We ran rVV10 on C12H12N2Te2 (P-1) (at 4 GPa) (remark: doubtful: the cell isn't fully relaxed) and found that its atomic volume is 9.5 A^3/atom. Experimentally, C12H12N2Te2 (P-1) at ambient pressure has a volume of 11.63 Å³/atom (93 K, diffraction).
We ran DFT (PBEsol) on Re3Si2Te6 (P-31c, #163) and found that its atomic volume is 22.6 A^3/atom.
We ran MACE-MPA-0 (machine-learned potential) on Ca2LaYGa4Si4 (C2/m, #12) and found that its atomic volume is 21.6 A^3/atom.
We ran BEEF-vdW on theta-Al2O3 (+2.4% uniaxial strain along [100]) and found that its atomic volume is 9.8 A^3/atom. Experimentally, unstrained Al2O3 (C2/m) has a volume of 9.37 Å³/atom (diffraction).
We ran r2SCAN+D3(BJ) on LiBi4Sb3O14 (C2/c) and found that its atomic volume is 13.3 A^3/atom.
We ran PET-MAD-S 1.6 (machine-learned potential) on VNiAs (Pnma, #62) and found that its atomic volume is 12.8 A^3/atom.
We ran vdW-DF2 on LaIrPtSi2 (P4/nmm, #129) and found that its atomic volume is 19.5 A^3/atom.
We ran DFT (r2SCAN) on LiIn2F6 (P321, #150) and found that its atomic volume is 13.9 A^3/atom.